An ultrathin sheet of CdSeMoO₆ (both in-plane lattice constants changed by -3%) was studied in LDA, where its calculated band gap E_g equals 3.36 eV.
WMoSTe₃ in P3m1 was studied in rev-vdW-DF2, where its calculated band gap E_g equals 0.44 eV.
BaSrO₂ in R3̄m was studied in HSEsol, where its calculated band gap E_g equals 3.95 eV.
Within PBEsol, cubic perovskite GeTiO₃ is found to have a calculated band gap E_g of 2.01 eV.
Within PBE, W₂MoN₃ in Immm is found to have a calculated band gap E_g of 0.00 eV.
Within HSE03, TaNbO5 in P21/m is found to have a calculated band gap E_g of 3.25 eV.
Within LDA, boron phosphide (BP) in P6̄m2 is found to have a calculated band gap E_g of 0.57 eV. When BP (zinc blende, F-43m) is measured, the band gap is 2.0 eV.
Within HSE06@PBE, PbCd₄Se₅ in Imm2 (under biaxial strain of +1.5% in the (010) plane) is found to have a calculated band gap E_g of 1.60 eV.
Within HSE06@PBE, mercury thiogallate (HgGa₂S₄) in Ama2 (under biaxial strain of +1.2% in the (001) plane) is found to have a calculated band gap E_g of 1.60 eV. Experiment gives unstrained HgGa2S4 (I-4) a band gap of 2.79 eV (indirect).
TiMo₃Se₈ in Imm2 was studied in r²SCAN+rVV10, where its calculated band gap E_g equals 0.00 eV.
Within PBE, carbon (C) in R3̄m is found to have a calculated band gap E_g of 0.00 eV. Measurements on C (phase not stated) find a band gap of 5.2 eV.
BiGaO₃ in R3c was studied in HSE06@PBE, where its calculated band gap E_g equals 4.31 eV.
Within PBE, alpha-molybdenum diboride in P6/mmm is found to have a calculated band gap E_g of 0.00 eV. Experiment gives it a band gap of 0 eV (hexagonal, metallic, no gap).
La₂YAl₃O₉ in Cmmm (+3.6% (001) biaxial strain, out-of-plane dimension fixed) was studied in HSE06@PBE, where its calculated band gap E_g equals 4.52 eV.
Within PBEsol, MoFeB2 in Pmc21 (+1% biaxial strain in the (100) plane) is found to have a calculated band gap E_g of 0.00 eV.
Nb2WMo3 in Cmm2 (-2% biaxial strain in the (001) plane) was studied in LDA, where its calculated band gap E_g equals 0.00 eV.
Cu5AuSn2 in Amm2 (-0.5% biaxial strain in the (010) plane) was studied in LDA, where its calculated band gap E_g equals 0.00 eV.
SiSn in P63mc was studied in GW (G0W0@PBE), where its calculated band gap E_g equals 0.59 eV.
Within revPBE, CuInPI in I2₁2₁2₁ (strained +4.5% in shear between [010] and [001]) is found to have a calculated band gap E_g of 0.34 eV.
Within RPBE+D3, gallium nitride (GaN) (+3% (0001) biaxial strain, out-of-plane dimension fixed) is found to have a calculated band gap E_g of 1.21 eV. As measured, unstrained GaN (wurtzite, P63mc) has a band gap of 3.4 eV (optical).
β-HGaO₂ (+2% (001) biaxial strain, out-of-plane dimension fixed) was studied in HSE06@PBE, where its calculated band gap E_g equals 4.61 eV. In experiments on HGaO2 (α, Pnma), the optical gap is 5.27 eV (direct allowed transition, sol-gel dip-coated film on quartz, UV-VIS absorption).
Within PBE, PbSb₂Te₄ in I4̄m2 (at 3 gigapascals) is found to have a calculated band gap E_g of 0.00 eV.
Ba2ScTaO6 in Pmm2 (+3% uniaxial strain along [100]) was studied in rSCAN, where its calculated band gap E_g equals 1.59 eV. When unstrained Ba2ScTaO6 (Fm-3m) is measured, the band gap is 4.66 eV (powder, diffuse reflectance).
SrAg₅ in P6/mmm was studied in AM05, where its calculated band gap E_g equals 0.00 eV.
CaFe2ZrO6 in R3 was studied in LDA, where its calculated band gap E_g equals 0.61 eV.
Ni₆BSi₂ in P6̄2m (strained +2.25% in shear between [11̄00] and [112̄0]) was studied in AM05, where its calculated band gap E_g equals 0.00 eV.
Within HSE06@PBE, KNaMgF₄ in I4mm is found to have a calculated band gap E_g of 8.37 eV.
PbSnCl4 in R-3m (-3.6% biaxial strain in the (11-20) plane) was studied in LDA, where its calculated band gap E_g equals 2.68 eV.
Within PBE, GaAl3O6 in R3 (+1.5% biaxial strain in the (0001) plane) is found to have a calculated band gap E_g of 4.88 eV. As measured, GaAl3O6 (alloy, R-3c) has a band gap of 7.88 eV (film, XPS energy-loss onset).
Within LDA, MgCdIn₄S₈ in F4̄3m is found to have a calculated band gap E_g of 1.46 eV.
Within GW (G0W0@PBEsol), Al₄N₃F₃ in C2 (under biaxial strain of +2% in the (001) plane) is found to have a calculated band gap E_g of 4.69 eV.
Within PBE, Ba₂ZrTiO₆ in P4/mmm is found to have a calculated band gap E_g of 1.88 eV. Experimentally, Ba2ZrTiO6 (alloy, Pm-3m) has a band gap of 3.3 eV (diffuse reflectance).